DFT results

Crystal & Space group & Method & Volume per atom [Å³/atom] & expt. \\
\hline
As1 Bi3 Cr1 & P1, no. 1 & r2SCAN+rVV10 & 28 & - \\
Cu2 F2 Mo1 O4 & Pbcn, no. 60 & DFT (r2SCAN) & 11 & - \\
Br3 Rb1 Sr1 & Pnma, no. 62 & DFT (r2SCAN) & 39 & - \\
Na4RuO4 & I4/m & DFT (r2SCAN) & 13 & - \\
Nb4Mn6NiBe & P-3m1 & DFT-PBEsol & 12 & - \\
B20 CoGe & P213 & DFT (r2SCAN) & 12 & - \\
forsterite (magnesium orthosilicate) & Pnma, no. 62 & DFT (r2SCAN) & 10 & volume 10.34 Å³/atom (diffraction) \\
Cu1 Nd1 O3 & Pnma, no. 62 & r2SCAN+U & 12 & - \\
Ag4 Pt1 Se3 & P6$_3$/mmc, no. 194 & r2SCAN+rVV10 & 19 & - \\
NaTcO(AsO4) & C2/c & hybrid DFT (HSE06) & 12 & - \\
Mg4 O7 V3 & R-3, no. 148 & r2SCAN+U & 10 & - \\
F6 Sc1 Y1 & P2$_1$/m, no. 11 & DFT (r2SCAN) & 11 & - \\
La1 O6 Pd2 V1 & P-1, no. 2 & DFT (r2SCAN) & 14 & - \\
Cs4Li2Cu4NiAlF24 & P2/m & r2SCAN+U & 14 & - \\
C1 O6 Pt1 Sn1 & I4/m, no. 87 & r2SCAN+rVV10 & 14 & - \\
Fe4 Ga2 O9 & C2/m, no. 12 & r2SCAN+U & 11 & - \\
Fe1 Ge1 Ru1 V1 & F-43m, no. 216 & DFT (r2SCAN) & 13 & - \\
Bi2 La1 Na3 Se6 & C2/m, no. 12 & r2SCAN+rVV10 & 27 & - \\
Pt2 Sb3 V1 & Cm, no. 8 & r2SCAN+rVV10 & 21 & - \\
Nb4 Te8 Ti1 & P6$_3$/mmc, no. 194 & r2SCAN+rVV10 & 26 & - \\
Al1 Mn1 O5 Zr1 & Cc, no. 9 & r2SCAN+U & 11 & - \\
Ga1 N5 Na1 Sc1 Zr2 & R3m, no. 160 & DFT (r2SCAN) & 12 & - \\
Si3B4 & Pm & DFT (r2SCAN) & 13 & - \\
Mg3 Rh2 Sb4 & R3, no. 146 & r2SCAN+rVV10 & 22 & - \\